First-principles data

Na1 O9 Rb2 Ta3 (P-3m1); r²SCAN+D3(BJ)-ATM; electron effective mass: 0.42 electron masses
Ag1 In1 Li1 Zn1 (F-43m); PBEsol; calculated band gap: 0.00 eV
F6 Sr1 Te1 (C2/m); PBEsol; formation energy: -2.77 eV per atom
BaAg2PtAu (I4mm); r²SCAN+SOC; formation energy: -0.39 eV per atom
Hf1 In3 N3 Zr5 (Cm); GAM; volume: 17.7 Å³ per atom
Au2 Ti1 (I4/mmm), -2.4% (100) biaxial strain; r2SCAN; magnetic moment: 0.16 μB per atom
Al6GaP3As4 (R3m); PET-OMat-S (machine-learned potential); shear modulus (Hill average): 42.38 GPa; Young's modulus (Hill average): 106.3 GPa; elastic constant C11: 136.1 GPa; elastic constant C12: 43.78 GPa; elastic constant C13: 35.35 GPa; elastic constant C33: 146.3 GPa
potassium hexafluorobromate(V) (R-3), in the KClF6 lattice; r2SCAN; static dielectric constant: 7.3
Mo1 Ni1 Pt1 Ta1 (Pmmm); TM; volume: 14.5 Å³ per atom
Hg4 Mn1 Se2 Te3 (Imm2); r2SCAN (remark: not the ground state); magnetic moment: 0.50 μB per atom
La2P (Pnnm); PBEsol; density: 5.436 g/cm³; mean distance to the nearest neighbour: 2.883 Å; lattice constant a: 6.666 Å; lattice constant b: 6.948 Å; lattice constant c: 4.073 Å; mean distance from the La site to its 3 nearest neighbours: 2.892 Å
Ni1 Pd8 Pt1 (Cmmm); PBEsol; density: 12.89 g/cm³; mean distance to the nearest neighbour: 2.689 Å; lattice constant a: 3.846 Å; lattice constant b: 19.27 Å; lattice constant c: 3.841 Å; mean distance from Ni to its 12 nearest neighbours: 2.687 Å
C3 Cd2 N6 Sr1 (C2/m); PET-OMAD-S (machine-learned potential); transverse speed of sound in a polycrystal: 2.248 km/s; elastic Debye temperature: 312.6 K
Ag1 Cu3 K4 (Pmm2); r²SCAN+SOC; calculated band gap: 0.00 eV
gallium monoarsenide (P4_2/mnm), +1.2% (001) biaxial strain; r2SCAN (remark: without LO-TO splitting); highest zone-center phonon: 276 cm⁻¹; vs experimental value: unstrained GaAs (F-43m): highest zone-centre phonon 269.1 cm⁻¹ (polycrystal, 295 K, micro-Raman)
Fe1 Re2 Sn3 (Cmmm), in the Mn2FeSn3 lattice; PBEsol; magnetic moment: 0.36 μB per atom